Computed values

AlGa₃As₄ (R3m), V_Ga⁰ defect (site 6 of 6), 48-atom host supercell by HSE06 → theoretical widest gap near the Fermi level 0.603 eV, theoretical gap between filled and empty levels 0.000 eV [lab value: Ga0.75Al0.25As (alloy, F-43m): band gap = 1.81 eV (film, 300 K, direct, reflectivity)]
MnCs₂F₅ (P4/mmm) by HSE06 (remark: not the ground state) → theoretical widest gap near the Fermi level 3.322 eV, theoretical gap between filled and empty levels 3.322 eV, largest spin moment on one atom 3.477 μB
Al3BN2P2 (P-4m2) by HSE06 → theoretical widest gap near the Fermi level 1.081 eV, theoretical gap between filled and empty levels 1.081 eV
MgYGaS4 (Imma), neutral S vacancy (next to 1 Ga, 1 Mg and 2 Y), 28-atom cell by HSE06 → theoretical widest gap near the Fermi level 1.006 eV, theoretical gap between filled and empty levels 1.006 eV
AlGa₄As₅ (I4̄) by optB88-vdW → theoretical widest gap near the Fermi level 0.664 eV, theoretical gap between filled and empty levels 0.664 eV [lab value: Al0.2Ga0.8As (alloy, F-43m): band gap = 1.7 eV (film, host layers of quantum well solar cell)]
Cd₄STe₃ (R3m) by PBEsol → theoretical widest gap near the Fermi level 0.203 eV, theoretical gap between filled and empty levels 0.203 eV
Mo₃MgS₄ (P1̄), Ca_Mg defect, site fraction 1/4 by LDA → theoretical widest gap near the Fermi level 1.019 eV, theoretical gap between filled and empty levels 1.019 eV
GaAg₂ScS₄ (I4̄) by HSE06 → theoretical widest gap near the Fermi level 2.987 eV, theoretical gap between filled and empty levels 2.987 eV
VCa₂O₃ (Immm) by AM05 → theoretical widest gap near the Fermi level 0.989 eV, theoretical gap between filled and empty levels 0.989 eV
BiCuSF₂ (Cmcm), Cu_Bi⁰ defect, 30-atom host supercell by r²SCAN+SOC → theoretical widest gap near the Fermi level 1.091 eV, theoretical gap between filled and empty levels 0.399 eV
β-InSe (P6₃/mmc) by r²SCAN0 → theoretical widest gap near the Fermi level 2.145 eV, theoretical gap between filled and empty levels 2.145 eV [lab value: band gap = 1.34 eV (as the energy of the lowest free exciton, at 17 K, by optical absorption, on a single crystal)]
enargite-type Cu₃PS₄ by DD-RSH-CAM → theoretical widest gap near the Fermi level 2.558 eV, theoretical gap between filled and empty levels 2.558 eV
Al₃Ga₄N₇ (Cm), Mn_Al defect (site 2 of 3), 16.7% Mn-doped by HSE06 → theoretical widest gap near the Fermi level 1.362 eV, theoretical gap between filled and empty levels 1.362 eV, net spin moment of the cell 4 μB, largest spin moment on one atom 3.421 μB
Ruddlesden-Popper Al₂Sm₂SrO₇ by LDA+U (remark: doubtful: the cells may be in different spin or electronic states, so their differences needn't come from the stated change) → theoretical widest gap near the Fermi level 1.902 eV
InScN₂ (P3m1), Ca_Sc defect (site 2 of 2), site fraction 1/8 by r²SCAN+D3(BJ)-ATM → theoretical widest gap near the Fermi level 1.416 eV, theoretical gap between filled and empty levels 0.000 eV
SnHgRb₂Te₄ (I4̄2m), Sr_Rb defect, site fraction 1/8 by HSE06 → theoretical widest gap near the Fermi level 1.079 eV, theoretical gap between filled and empty levels 0.000 eV
MgAgGaSe3 (Cm), I substituting for Se (next to 1 Ag, 2 Ga and 1 Mg), 16.7% I by EV93 → theoretical widest gap near the Fermi level 0.754 eV, theoretical gap between filled and empty levels 0.000 eV
Pb₆S₂Se₃Te (P3̄m1) by HSE06 → theoretical widest gap near the Fermi level 0.852 eV, theoretical gap between filled and empty levels 0.852 eV
fergusonite TaYO₄ (C2/c), Sc_Ta defect, site fraction 1/4 by DD-RSH-CAM (remark: doubtful) → theoretical widest gap near the Fermi level 3.670 eV [lab value: undoped TaYO4 (C2/c): band gap = 5.0 eV (transmittance)]
Sr₂HgPBi (P1̄), Sn_Bi defect, site fraction 1/6 by SOGGA (remark: doubtful: the k-points may have missed a band edge, or a crossing of bands) → theoretical widest gap near the Fermi level 0.248 eV
BiAlMg₂O₆ (R3), V_Bi⁰ defect, 40-atom host supercell by PBEsol (remark: doubtful) → theoretical widest gap near the Fermi level 0.862 eV
NbTaO₅ (C2), Ta_Nb⁰ defect, 28-atom host supercell by optB88-vdW → theoretical widest gap near the Fermi level 2.885 eV, theoretical gap between filled and empty levels 2.885 eV
Al₄Ga₂P₃As₃ (P3m1), Zn_Ga defect (site 1 of 2), site fraction 1/8 by r²SCAN → theoretical widest gap near the Fermi level 1.419 eV, theoretical gap between filled and empty levels 0.000 eV
RbAuI4O12 (P1), neutral Au interstitial, 36-atom cell by HLE16 (remark: doubtful) → theoretical widest gap near the Fermi level 1.687 eV [lab value: undoped RbAuI4O12 (C2): band gap = 2.5 eV]
AlSc₆N₇ (R3̄), V_N⁰ defect (next to 1 Al and 5 Sc), 28-atom host supercell by r²SCAN+D3(BJ)-ATM → theoretical widest gap near the Fermi level 0.528 eV, theoretical gap between filled and empty levels 0.000 eV
BiScBa₂O₆ (R3̄), Cl_O defect, site fraction 1/18 by HISS → theoretical widest gap near the Fermi level 2.046 eV, theoretical gap between filled and empty levels 1.387 eV, net spin moment of the cell 1 μB, largest spin moment on one atom 0.172 μB
Pb₇SSe₄Te₂ (C2/m), V_Se⁰ defect (site 1 of 2), 42-atom host supercell by PBEsol → theoretical widest gap near the Fermi level 0.295 eV, theoretical gap between filled and empty levels 0.295 eV
CoCl₃, two-dimensional crystal by N12-SX → theoretical widest gap near the Fermi level 3.831 eV, theoretical gap between filled and empty levels 3.831 eV
Pb₆S₂SeTe₃ (C2), Oᵢ⁰ defect, 36-atom host supercell by PBEsol → theoretical widest gap near the Fermi level 0.522 eV, theoretical gap between filled and empty levels 0.000 eV
K₂Sb₂SeTe₃ (P1), V_Sb⁰ defect (site 1 of 2), 32-atom host supercell by HSE06 → theoretical widest gap near the Fermi level 0.917 eV, theoretical gap between filled and empty levels 0.000 eV
MgCs₂H₄ (I4/mmm), V_H⁰ defect (6-fold site), 63-atom host supercell by r²SCANh → theoretical widest gap near the Fermi level 2.374 eV, theoretical gap between filled and empty levels 1.293 eV, net spin moment of the cell 1 μB, largest spin moment on one atom 0.023 μB
Ga3B4P7 (I-4m2), Al substituting for B (site 1 of 2), 25% Al by optB88-vdW → theoretical widest gap near the Fermi level 0.418 eV, theoretical gap between filled and empty levels 0.418 eV